Computed values

the wurtzite LiCl (21-30) surface was studied in r²SCAN, where its surface energy γ equals 0.27 J m-2. Within r²SCAN+rVV10, Ag2CdI4 (I-42m) is found to have a mass per unit volume of 5.41 g cm⁻³, a ΔE vs. competing phases of 21 meV/atom and a cohesive energy (E$_{coh}$) of 2.36 eV atom⁻¹. Ag$_{2}$HfVO$_{5}$ (silver hafnium vanadium oxide) (P-3, No. 147) was studied in r²SCAN+U, where its mass per unit volume equals 6.01 g cm⁻³, its ΔE vs. competing phases equals 75 meV/atom and its density of states at the Fermi level equals 0.11 per eV per atom. AgGa$_{2}$As (silver gallium arsenide) (P3, No. 143) was studied in r²SCAN+rVV10, where its mass per unit volume equals 6.72 g cm⁻³, its ΔE vs. competing phases equals 62 meV/atom, its cohesive energy (E$_{coh}$) equals 3.24 eV atom⁻¹ and its density of states at the Fermi level equals 0.16 per eV per atom. intermetallic HfVZn$_{2}$ (Imm2, No. 44) was studied in r²SCAN, where its mass per unit volume equals 9.54 g cm⁻³, its ΔE vs. competing phases equals 17 meV/atom, its cohesive energy (E$_{coh}$) equals 3.69 eV atom⁻¹ and its density of states at the Fermi level equals 0.52 per eV per atom. intermetallic Mn$_{2}$RuSn (I-4m2, No. 119) was studied in r²SCAN, where its mass per unit volume equals 8.87 g cm⁻³, its ΔE vs. competing phases equals -47 meV/atom, its cohesive energy (E$_{coh}$) equals 4.20 eV atom⁻¹ and its density of states at the Fermi level equals 0.34 per eV per atom. Li3In2Se4F (Cm) was studied in r²SCAN, where its formation enthalpy equals -1.44 eV atom⁻¹. Within r²SCAN+U, VO (vanadium oxide) (C2/m, No. 12) is found to have an atomic volume of 10.0 Å³ per atom. When VO (Fm-3m) is measured, the volume is 8.57 Å³/atom (diffraction).